Computed values

Q: What does DFT-PBEsol give for the (010) surface of NaCd (Pmmn) (5.2 Å film)?
A: The work function is 3.08 eV.

Task: estimate the DFT-PBEsol result for the tetragonal cupric oxide (101) surface (P42/mmc, tetragonal) (5.0 Å slab).
Answer: work function 5.63 eV
Measurements on CuO (C2/c) find a work function of 5.34 eV (photoemission).

Q: What does DFT-r2SCAN give for the monoclinic Pt-Cu compound PtCu6 (100) surface (C2/m, monoclinic) (8.6 Å slab)?
A: The work function is 4.58 eV.

Task: estimate the DFT (LDA) result for the (110) surface of LiSn (P2/m) (10.8 Å film).
Answer: work function 4.04 eV

Task: estimate the DFT-PBE result for a (11-20) slab of hexagonal niobium molybdenum nitride (NbMoN2) (P-6m2, hexagonal) (8.8 Å slab).
Answer: work function 4.18 eV

Q: What does DFT-PBEsol give for a slab model of the (001) surface of nickel(II) sulfide (approximately 14 Å thick, with Te on the outermost S sites)?
A: The work function is 4.10 eV.

Q: What does DFT-PBE give for a (100) slab of monoclinic niobium manganese germanide (NbMnGe4) (C2/m, monoclinic) (4.2 Å slab)?
A: The work function is 4.55 eV.

Q: What does DFT-PBE give for the (010) surface of Na2LiRh3O6 (C2/m) (14.1 Å film)?
A: The work function is 3.57 eV.

Q: What does DFT-PBE give for the (110) surface of AgCuAl2 (P4mm) (7.9 Å film)?
A: The work function is 4.35 eV.

Task: estimate the DFT-PBEsol result for the (010) surface of Pt2GeSi (P21/m) (5.5 Å film).
Answer: work function 4.84 eV

Q: What does DFT-PBEsol give for a slab model of the (110) surface of lithium (approximately 11 Å thick, with Sc on the outermost Li sites)?
A: The work function is 3.13 eV.

Q: What does DFT (LDA) give for a (110) slab of cubic molybdenum ruthenium silicide (MoRuSi) (F-43m, cubic) (8.1 Å slab)?
A: The work function is 4.47 eV.

Q: What does DFT-PBEsol give for a (110) slab of orthorhombic zirconium titanium silicide (ZrTiSi4) (F222, orthorhombic) (8.6 Å slab)?
A: The work function is 4.04 eV.

Q: What does r2SCAN+SOC give for a (11-20) slab of hexagonal tantalum tungsten nitride (TaWN2) (P-6m2, hexagonal) (5.8 Å slab)?
A: The work function is 4.60 eV.

Task: estimate the DFT-PBE result for the (001) surface of CrB-type SrSi (Cmcm) (12.2 Å film).
Answer: work function 2.85 eV

Q: What does DFT-PBE give for a slab model of the (001) surface of Ru-Al compound Ru2Al3 (approximately 7 Å thick, with Cu on the outermost Al sites)?
A: The work function is 4.66 eV.

Task: estimate the DFT-PBEsol result for a slab model of the (001) surface of lutetium monosulfide (approximately 11 Å thick, with Zr on the outermost Lu sites).
Answer: work function 3.25 eV

Task: estimate the DFT-PBEsol result for the (100) surface of orthorhombic NiGe (Pnma) (10.8 Å film).
Answer: work function 4.71 eV

Task: estimate the DFT-PBE result for a slab model of the (001) surface of tantalum (approximately 10 Å thick, with Au on the outermost Ta sites).
Answer: work function 4.96 eV

Task: estimate the r2SCAN+rVV10 result for a (100) slab of orthorhombic titanium vanadium tungsten nitride (TiVW2N2) (Imm2, orthorhombic) (6.3 Å slab).
Answer: work function 4.06 eV

Q: What does DFT-HSE06 give for the hexagonal W-Sn compound WSn2 (0001) surface (P6222, hexagonal) (10.0 Å slab)?
A: The work function is 4.09 eV.

Task: estimate the DFT-PBEsol result for the cubic vanadium nitride (110) surface (F-43m, cubic) (4.6 Å slab).
Answer: work function 4.33 eV
Experimentally, VN (Fm-3m) has a work function of 3.56 eV.

Q: What does rev-vdW-DF2 give for a two-dimensional (2D) nanosheet of rhombohedral carbon (R-3m, rhombohedral) (2-layer stack) (remark: doubtful)?
A: The work function is 4.42 eV.
In experiments on C (graphene, P63/mmc), the work function is 4.31 eV (monolayer, film, 300 K, scanning Kelvin probe microscopy with gold-calibrated tip).

Task: estimate the AM05 result for the (010) surface of W3Ag2 (Fmmm) (6.7 Å film).
Answer: work function 4.47 eV

Q: What does DFT (LDA) give for the (10-10) surface of YSc2N3 (P-3m1) (11.2 Å film)?
A: The work function is 3.85 eV.

Task: estimate the DFT-r2SCAN result for the orthorhombic Ag-Cu-Al compound AgCuAl (100) surface (Imm2, orthorhombic) (6.0 Å slab).
Answer: work function 3.89 eV

Q: What does DFT-PBEsol give for a (010) slab of monoclinic ruthenium vanadium oxide (RuVO4) (P21/c, monoclinic) (4.8 Å slab)?
A: The work function is 5.56 eV.

Task: estimate the DFT-PBEsol result for the rocksalt zirconium nitride (110) surface (Fm-3m, cubic) (8.1 Å slab).
Answer: work function 3.02 eV
In the lab, ZrN (Fm-3m) shows a work function of 3.9 eV.

Task: estimate the DFT (LDA) result for the FeB-type zirconium monosilicide (010) surface (7.6 Å slab).
Answer: work function 3.81 eV

Q: What does WC give for a (110) slab of tetragonal tantalum niobium carbide (TaNbC2) (P4/mmm, tetragonal) (11.1 Å slab)?
A: The work function is 3.68 eV.

Q: What does DFT (LDA) give for a slab model of the (001) surface of silver (approximately 12 Å thick, with Au on the outermost Ag sites)?
A: The work function is 5.45 eV.

Q: What does DFT-PBE give for the (010) surface of W6C5 (C2/m) (9.1 Å film)?
A: The work function is 4.70 eV.